Simulation summary

HSE06@PBE gives HfSnO4 [Imma, #74] a calculated lowest direct band-gap energy E_dir of 4.060 eV.
r²SCAN predicts that Mg2CdZnO4 [P4mm] has a calculated lowest direct band-gap energy E_dir of 2.325 eV.
PBE gives TlTaO4 [Cmc21] (+0.8% biaxial strain in the (001) plane) a calculated lowest direct band-gap energy E_dir of 0.984 eV.
PBEsol gives InGa2N3 [Cm, #8] a calculated lowest direct band-gap energy E_dir of 0.641 eV.
HSE06@PBE predicts that CdGa2S4 [Fd-3m] (+1.2% uniaxial strain along [001]) has a calculated lowest direct band-gap energy E_dir of 2.529 eV. In the lab, unstrained CdGa2S4 (I-4) shows a smallest direct gap of 3.44 eV (optical absorption).
GW (G₀W₀@LDA) gives 2H-molybdenum ditelluride a calculated lowest direct band-gap energy E_dir of 1.254 eV. In experiments on it, the smallest direct gap is 1.06 eV (spectroscopic ellipsometry).
HSE06@PBE predicts that ordered Ga0.75Al0.25As [Cm, #8] (under biaxial strain of -1.5% in the (010) plane) has a calculated lowest direct band-gap energy E_dir of 1.411 eV. Experiment gives Ga0.75Al0.25As (alloy, F-43m) a band gap of 1.81 eV (film, 300 K, direct, reflectivity).
PBEsol predicts that Ge2N2O [Cmc21, #36] (uniaxially strained by +3% along [010], zero transverse strain) has a calculated lowest direct band-gap energy E_dir of 2.649 eV.
SCAN predicts that SnGe3Si2N8 [Pm] has a calculated lowest direct band-gap energy E_dir of 2.865 eV.
HSE06@PBE gives orthorhombic calcium chloride [Pnnm, #58] ((010) in-plane biaxial strain of +2.4%, no out-of-plane cell relaxation) a calculated lowest direct band-gap energy E_dir of 6.668 eV. When unstrained CaCl2 (Pnnm) is measured, the band gap is 10.5 eV (single crystal, XPS and quantum yield).
PBE0@PBE gives type-VIII clathrate silicon (1 GPa) a calculated lowest direct band-gap energy E_dir of 2.645 eV. In experiments on Si (Fd-3m) at ambient pressure, the smallest direct gap is 3.5 eV (approximate value).
AM05 gives ordered Sn0.2Si0.8C [Imm2, #44] a calculated lowest direct band-gap energy E_dir of 0.951 eV.
HSE06 gives ordered Al0.5Ga0.5N [P3m1, #156] a calculated lowest direct band-gap energy E_dir of 4.085 eV.
HSE06 predicts that ordered Hf0.5Ti0.5O2 [Cm, #8] has a calculated lowest direct band-gap energy E_dir of 4.842 eV.
HSE06@PBE predicts that Pb2SnI6 [P-3m1, #164] (under biaxial strain of +1.5% in the (0001) plane) has a calculated lowest direct band-gap energy E_dir of 2.516 eV.
GW (G₀W₀@PBE) gives ordered Sn0.5Ge0.5Se [Pmn21, #31] (under biaxial strain of +1.6% in the (010) plane) a calculated lowest direct band-gap energy E_dir of 1.190 eV.
GW (G₀W₀@PBE) predicts that cubic sodium sulfide (under biaxial strain of +1.6% in the (001) plane) has a calculated lowest direct band-gap energy E_dir of 4.048 eV.
HSE06@PBE predicts that In2BN3 [P63mc, #186] has a calculated lowest direct band-gap energy E_dir of 1.332 eV.
HSEsol gives wurtzite GaAs [P63mc] (remark: doubtful: the result may owe much to the strain of another method's geometry) a calculated lowest direct band-gap energy E_dir of 0.917 eV. When GaAs (zincblende, F-43m) is measured, the band gap is 1.42 eV (300 K, spectroscopic ellipsometry).
PBEsol+U gives anatase HfO2 [I41/amd] a calculated lowest direct band-gap energy E_dir of 4.755 eV. Experiment gives HfO2 (phase not stated) a smallest direct gap of 5.9 eV.
PBE predicts that BaPbZr2O6 [Pmm2, #25] has a calculated lowest direct band-gap energy E_dir of 3.522 eV.
HSE06@PBE gives ordered Mg0.5Zn0.5O [P3m1, #156] (uniaxially strained by -3% along [0001], zero transverse strain) a calculated lowest direct band-gap energy E_dir of 3.597 eV. As measured, Mg0.5Zn0.5O (alloy, P63mc) has a band gap of 4.5 eV (film).
HSE06@PBE gives LiInW2O8 (lithium indium tungstate) [C2/c, #15] a calculated lowest direct band-gap energy E_dir of 5.010 eV.
HSE06@PBE gives ordered W0.5Mo0.5O3 [Amm2, #38] (6 GPa) a calculated lowest direct band-gap energy E_dir of 2.914 eV.